Computed values

| Formula | Space group | System | Functional | Average volume per atom [A^3/atom] | measured |
|---|---|---|---|---|---|
| monoclinic Br6CsGe2Na | #6 | - | PET-OMAD-S (machine-learned potential) | 32.9 | - |
| Mo2CuNiAl8 | P4/mmm | - | r2SCAN | 17.3 | - |
| hexagonal AlBaGe | #187 | - | MACE-MPA-0 (machine-learned potential) | 28.5 | - |
| monoclinic BiSe4V | #10 | - | PBE+D3(BJ) | 23.1 | - |
| trigonal O2Ti | #154 | +1.6% biaxial strain parallel to (0001) | PBE | 20.3 | unstrained O2Ti (P42/mnm): volume = 10.39 Å³/atom (300 K, diffraction) |
| orthorhombic GeNi2Si | #26 | +1% strain applied along the [001] axis | PBE | 13.0 | - |
| 15R-CSi | #160 | -0.5% strain applied along the [0001] axis | PET-OMAD-S (machine-learned potential) | 10.3 | unstrained CSi (P3m1): volume = 10.34 Å³/atom (diffraction) |
| trigonal SeSnTe | #156 | - | PBE+D3(BJ) | 26.9 | - |